DFT results

Compound	Symmetry	Case	Theory	Relative coherence contribution to the lattice thermal conductivity at 300 K (BTE, machine-learned potential) [%]	Fraction of the scattering of heat-carrying phonons arising from four-phonon (4ph) processes at 300 K in a Boltzmann transport calculation with a machine learning interatomic potential (MLIP) [%]	Phonon MFP at 50% of cumulative κL at 300 K from the Boltzmann transport equation with an MLIP [nm]	a-axis lattice thermal conductivity at 300 K (BTE, machine-learned potential) [W/m-K]	Lattice contribution to the thermal conductivity along b at 300 K (Boltzmann transport, ML interatomic potential) [W/m-K]	κL,c(300 K) from MLIP + phonon BTE [W/m-K]	experiment
tetragonal ordered Cd₀.₂₅Zn₀.₇₅S	I4̄2m	temperature: 300	Boltzmann equation in PET-MAD, on a structure that the potential relaxed and DFT didn't	1.09	16.9	197.8	12.93	12.93	11.13	-
monoclinic ordered CuInSe₀.₅S₁.₅	C2	temperature: 300	Boltzmann equation in PET-MAD, on a structure that the potential relaxed and DFT didn't	2.18	17.4	141.3	6.01	4.85	5.14	-
monoclinic LaSeBr	P2₁/c	temperature: 300	Boltzmann equation in PET-OMat, on a structure that the potential relaxed and DFT didn't	16.00	13.0	5.9	0.69	0.97	1.32	-
alpha-trizinc diphosphate	-	temperature: 300	Boltzmann equation in PET-MAD, on a structure that the potential relaxed and DFT didn't	15.52	21.4	15.5	2.07	2.28	1.82	-
orthorhombic Mg₂TaN₃	Cmc2₁	temperature: 300	Boltzmann equation in PET-OMAD, on a structure that the potential relaxed and DFT didn't	0.51	2.7	150.0	26.63	27.06	32.28	-
rhombohedral PbHf(BO₃)₂	R3̄	temperature: 300	Boltzmann equation in PET-MAD, on a structure that the potential relaxed and DFT didn't	12.21	11.6	6.2	2.80	2.80	2.14	-
tetragonal Li₂ZnSnSe₄	I4̄2m	temperature: 300	Boltzmann equation in PET-MAD, on a structure that the potential relaxed and DFT didn't	0.78	17.6	78.8	12.61	12.61	5.85	-
ZnSiN2	Pna21	temperature: 300	Boltzmann equation in PET-MAD, on a structure that the potential relaxed and DFT didn't	0.48	4.1	590.0	50.49	48.96	50.68	-
KCuZrSe3	Cmcm	temperature: 300	Boltzmann equation in PET-MAD, on a structure that the potential relaxed and DFT didn't	10.09	12.7	10.7	2.43	0.53	2.40	-
rhombohedral MgSb₂Te₄	R3̄m	temperature: 300, grain: 20	Boltzmann equation in PET-MAD, on a structure that the potential relaxed and DFT didn't	15.03	8.3	14.8	1.68	1.68	0.52	-
Ca2Ti3O8	C2/m	temperature: 300, grain: 20	Boltzmann equation in PET-MAD, on a structure that the potential relaxed and DFT didn't	24.77	16.3	9.9	2.83	3.64	3.87	-
monoclinic aluminum orthoniobate	C2/m	temperature: 300	Boltzmann equation in PET-OMAD, on a structure that the potential relaxed and DFT didn't	2.63	3.6	51.7	13.24	19.72	12.14	thermal conductivity = 2 W/(m K) (polycrystal, 90.6% dense, 298 K, laser flash with DSC heat capacity)
cubic CaTe (calcium monotelluride)	Fm3̄m	temperature: 300	Boltzmann equation in PET-MAD, on a structure that the potential relaxed and DFT didn't	0.71	11.2	30.2	8.47	8.47	8.47	-
tetragonal PbTiO₃ (lead(II) titanate)	P4mm	temperature: 300	Boltzmann equation in PET-OMat, on a structure that the potential relaxed and DFT didn't	13.09	16.6	12.2	5.18	5.18	2.19	thermal conductivity = 2 W/(m K) (single crystal)
monoclinic SnPN₃	P2₁	temperature: 300	Boltzmann equation in PET-MAD, on a structure that the potential relaxed and DFT didn't	0.89	8.1	152.7	8.99	14.00	9.47	-
orthorhombic Al₂CO (aluminium monoxycarbide)	Pna2₁	temperature: 300	Boltzmann equation in PET-MAD, on a structure that the potential relaxed and DFT didn't	2.00	5.0	43.5	21.69	27.44	27.20	-
Ca4As2O9	P-3c1	temperature: 300	Boltzmann equation in PET-MAD, on a structure that the potential relaxed and DFT didn't	33.27	8.3	4.9	1.78	1.78	2.27	-
chalcopyrite ZnSiAs2	I-42d	temperature: 300	Boltzmann equation in PET-MAD, on a structure that the potential relaxed and DFT didn't	0.72	9.6	238.1	25.40	25.40	22.95	thermal conductivity = 0.14 W/(cm K) (300 K)
trigonal Mg₂Al₂S₅	P3̄m1	temperature: 300	Boltzmann equation in PET-MAD, on a structure that the potential relaxed and DFT didn't	1.77	5.7	26.3	15.05	15.05	0.84	-
rhombohedral ZnIn₄P₄S	R3m	temperature: 300, grain: 20	Boltzmann equation in PET-MAD, on a structure that the potential relaxed and DFT didn't	1.18	16.2	177.6	11.54	11.54	13.98	-
tetragonal ZnIn₂Se₄ (zinc indium selenide)	I4̄	temperature: 300	Boltzmann equation in PET-MAD, on a structure that the potential relaxed and DFT didn't	1.12	8.8	80.7	5.01	5.01	5.94	-
triclinic Mg₂B₂O₅ (dimagnesium diborate)	P1̄	temperature: 300	Boltzmann equation in PET-MAD, on a structure that the potential relaxed and DFT didn't	6.46	9.0	20.7	9.81	7.92	7.36	-
orthorhombic NiV₂O₅	Cmcm	temperature: 300	Boltzmann equation in PET-OMat, on a structure that the potential relaxed and DFT didn't	10.90	17.4	10.7	5.04	2.19	3.86	-
monoclinic Cs₂GeS₃	C2/m	temperature: 300	Boltzmann equation in PET-MAD, on a structure that the potential relaxed and DFT didn't	23.00	19.0	7.5	0.45	0.62	0.38	-
wurtsalt ZnZrN₂	-	temperature: 300	Boltzmann equation in PET-MAD, on a structure that the potential relaxed and DFT didn't	2.53	8.2	19.3	8.99	8.99	7.89	-
orthorhombic ordered Ga₀.₈Al₀.₂Sb	Imm2	temperature: 300	Boltzmann equation in PET-MAD, on a structure that the potential relaxed and DFT didn't	0.67	19.7	1080.2	39.54	30.55	36.29	-
orthorhombic MgSiN₂ (magnesium silicon nitride)	Pna2₁	temperature: 300	Boltzmann equation in PET-MAD, on a structure that the potential relaxed and DFT didn't	1.00	2.0	179.9	46.28	49.79	49.56	-
CdGeP2	I-42d	temperature: 300	Boltzmann equation in PET-MAD, on a structure that the potential relaxed and DFT didn't	0.86	10.5	314.9	13.47	13.47	12.79	thermal conductivity = 11 W/(m K) (chalcopyrite, 300 K), thermal conductivity = 11 W/(m K) (298 K)
hexagonal In₂Se₂S	P6₁	temperature: 300	Boltzmann equation in PET-MAD, on a structure that the potential relaxed and DFT didn't	9.83	11.6	54.6	1.34	1.34	1.53	-
Cu2ZnSiTe2S2	Fmm2	temperature: 300	Boltzmann equation in PET-MAD, on a structure that the potential relaxed and DFT didn't	1.35	13.8	114.0	5.28	6.15	5.29	-
inverse perovskite Sr₃GeO	Pnma	temperature: 300	Boltzmann equation in PET-MAD, on a structure that the potential relaxed and DFT didn't	13.69	10.0	10.3	2.20	2.49	2.33	-
rhombohedral Ca₃WO₆ (tricalcium tungstate)	R3̄	temperature: 300	Boltzmann equation in PET-MAD, on a structure that the potential relaxed and DFT didn't	7.14	3.3	54.1	6.40	6.40	6.17	-